Simulation summary

## AsSbSTe2, sheet, +0.8% biaxial strain in its plane
DFT (LDA) results
remark: doubtful
VBM depth below vacuum: 6.00 eV

## AlGa2O6Sc [R3], ordering with R3 symmetry, 75% of pairs unlike
r2SCANh results
calculated energy gap: 5.62 eV

## Pb2HfTiO6 [I4/m], -1.6% biaxial strain in the (001) plane
DFT (PBE) results
calculated energy gap: 2.08 eV

## ISSb [Pnma], (001) biaxial strain, ε_∥ = +2%, ε_⊥ = 0
PBE+D3(BJ) results
remark: doubtful
directionally averaged hole effective mass (harmonic mean): 0.522 m0

## VP2O7 [P21/c], -2.4% biaxial strain in the (001) plane, other dimensions held
DFT (PBEsol) results
magnetic moment per atom: 0.10 μB per atom

## CsO6Ti2Y [P4/mmm], under an applied pressure of 7.5 GPa
DFT (PBE) results
change in cell volume: -4.031 %

## PbBrI, sheet
DFT (PBE) results
remark: doubtful
electron affinity: 4.17 eV

## SnSi7C8 [Pm], +2.25% shear strain between [010] and [001]
DFT (r2SCAN) results
low-frequency dielectric constant: 10.4

## Ag2Cd [P63/mmc], on the lattice of Cu2Cd
DFT (PBEsol) results
N(E) within ~0.4 eV of E_F: 0.319 states/eV per atom

## ordered Hf0.5Zr0.5O2 [P-4m2], ε_biax = +1.5% in the (001) plane
DFT (PBE) results
calculated direct gap E_g,dir: 4.091 eV

## rutile O2Sn [P42/mnm]
DFT (PBEsol) results
bulk modulus K: 191 GPa
expt.: bulk modulus 212.3 GPa (rutile)

## Al2K2O3S [R-3m]
DFT (PBE) results
remark: doubtful
directionally averaged hole effective mass (harmonic mean): 1.428 m0

## ClNdO [P4/nmm]
DFT (PBEsol) results
N(E) within ~0.2 eV of E_F: 1.915 states/eV per atom
near-E_F spin polarization: 100 %
maximum local spin moment: 2.856 μ_B

## GeNa6Se [P-6m2]
DFT (LDA) results
N(E) within ~0.2 eV of E_F: 0.272 states/eV per atom

## ordered W0.5Mo0.5S2 [P-6m2]
PBE+D3(BJ) results
softest optical mode frequency at q = 0 (negative if unstable): 33.85 cm-1
mean high-frequency relative permittivity: 12.17
n_avg (long-wavelength limit, mean over directions): 3.489

## CaNiSi2O6 [C2/c], -2% uniaxial strain along [001]
rigid-ion Morse (force field) results
V/N: 11.0 Å³/atom
expt.: unstrained CaNiSi2O6 (C2/c): volume 10.89 Å³/atom (diffraction)